DFT results

HfYB4 (P6/mmm), superlattice with 2/2 periodicity by DFT (r2SCAN) -> phonon resistivity ρ_ph perpendicular to c at T = 300 K 11.54 uOhm cm, phonon-limited resistivity along the c axis at 300 K 24.12 uOhm cm, e-ph coupling constant 0.329, average distance an electron travels between collisions at 300 K 14.25 nm
ordered LaP0.25As0.25Sb0.5 (P2/m) by r²SCAN+D3(BJ)-ATM+SOC -> density of states within about 0.2 eV of the Fermi energy 0.082 states/eV per atom
Ti3As4 (I-43d) by r²SCAN+SOC -> density of states within about 0.4 eV of the Fermi energy 0.453 states/eV per atom
KO (P4_2/mnm) by WC -> calculated energy band gap 1.81 eV
MgLi2GeSe2S2 (C2) by WC -> hole eff. mass (directional harmonic avg.) 0.605 m0, enthalpy of mixing ΔH_mix from the I-4 end members Li2MgGeS4 and Li2MgGeSe4 3.682 meV per atom
HfTi3Zn2 (P-3m1) by DFT-PBEsol -> bulk modulus B_0 117 GPa
CoAlSi (P21/m), at 9 GPa by DFT (r2SCAN) -> mean atomic volume 12.7 Å3/atom
LuFClI (R3m) by rVV10 -> volumetric mass density 6.162 g/cm^3, nearest-neighbor distance averaged over all atoms 2.650 Å, unit cell dimension a 3.972 Å, c-axis lattice parameter 21.09 Å, average nearest-neighbor distance at the 3-coordinate Lu site 2.293 Å
InAl2 (Pmmn) by AM05+SOC -> density of states within about 0.2 eV of the Fermi energy 0.457 states/eV per atom
PdGe2 (Pnnm) by DFT-PBEsol -> density of states within about 0.2 eV of the Fermi energy 0.343 states/eV per atom
InAg2Ca (I4/mmm) by GAM -> mean atomic volume 23.3 Å3/atom
Ti2CN (Cmc21) by DFT (r2SCAN) -> formation enthalpy -0.95 eV per atom
Al3IrHf3Si2 (P-62m) by hybrid DFT (HSE06) -> density of states within about 0.2 eV of the Fermi energy 0.418 states/eV per atom
Ag2CdSiSeTe3 (Cm) by DFT-PBEsol (remark: without LO-TO splitting) -> maximum zone-center phonon frequency (no LO-TO splitting) 367 cm-1
ZnAlGa2Fe8 (P-1) by MACE-MPA-0 (machine-learned potential) -> G_H 63.77 GPa, E_VRH 170.6 GPa, ω_max(Γ) of the simulation cell 323.8 cm-1, enthalpy of mixing ΔH_mix from the C2/m end members Fe4GaAl and Fe4GaZn -3.749 meV per atom, isotropic Poisson ratio (VRH) 0.337, polycrystalline P-wave velocity 5.889 km s⁻¹
C49 TiSi2 (Cmcm) by PET-OMat-S (machine-learned potential) -> formation enthalpy -0.56 eV per atom [experiment: TiSi2 (Fddd): formation enthalpy = -170.9 kJ/mol (powder, high-temperature calorimetry)]
Cs2GeF2Cl4 (I4/mmm), +2% biaxial strain in the (001) plane by DFT (r2SCAN) -> mean atomic volume 29.1 Å3/atom
Al2CaGe2O8 (P-3) by mTASK -> calculated lowest direct band-gap energy E_dir 6.627 eV
AlHf4C2As (P-6m2) by MACE-MPA-0 (machine-learned potential) -> mean atomic volume 16.2 Å3/atom
NaAlSiO4 (I-4) by PET-MAD-S 1.6 (machine-learned potential) -> elastic constant C44 39.60 GPa, isotropic Poisson ratio (VRH) 0.240, polycrystalline P-wave velocity 6.491 km s⁻¹, aggregate shear-wave velocity V_S 3.798 km s⁻¹, Debye characteristic temperature from elastic data 528.9 K [experiment: NaAlSiO4 (nepheline, P63): Poisson's ratio = 0.24 (natural mineral, Vishnevya Mts)]
Ta5Mn (P4/mmm) by hybrid DFT (HSE06) -> bulk modulus B_0 216 GPa
chalcopyrite InCuS2, biaxially strained by -3% in the (100) plane by B3LYP -> calculated lowest direct band-gap energy E_dir 1.450 eV, E(ε) − E(0) 9.692 meV per atom, average of the two in-plane principal stresses (tension taken as positive) -2.358 GPa [experiment: unstrained InCuS2 (chalcopyrite, I-42d): band gap = 1.5 eV (298 K)]
LuAlBr5Cl (P1) by rVV10 -> bulk modulus B_0 18 GPa
Al2GaBN4 (I-42m) by DFT (r2SCAN) -> m_e* 0.39 m0
Ag2PdNiO4 (P2/m) by DFT (r2SCAN) (remark: doubtful: the gap is so narrow that the bands may be crossed or inverted) -> calculated energy band gap 0.12 eV
Au3BaSi (R3m) by hybrid DFT (HSE06) (remark: doubtful: the cell is unstable against strain in DFT) -> bulk modulus B_0 77 GPa
Al4B2N4AsP (Cm) by PET-OMat-S (machine-learned potential) -> Debye characteristic temperature from elastic data 756.9 K
KAg3HfSe4 (P-43m) by PET-OMat-S (machine-learned potential) -> lowest zone-center optical phonon frequency (negative if imaginary) 36.11 cm-1
Y5Mg (P-6m2), on the lattice of Ca5Mg by DFT (r2SCAN) -> (ρλ)_c 27.35 10⁻¹⁶ Ω m²
Cd2GeTe4 (I-4) by DFT-PBEsol (remark: without LO-TO splitting) -> maximum zone-center phonon frequency (no LO-TO splitting) 230 cm-1
RbKSe5 (Cm) by EV93 -> calculated lowest direct band-gap energy E_dir 1.163 eV
K2SeI4 (I4/mmm), strained +1.12% in shear between [001] and [110] by DD-r²SCANH -> calculated lowest direct band-gap energy E_dir 3.217 eV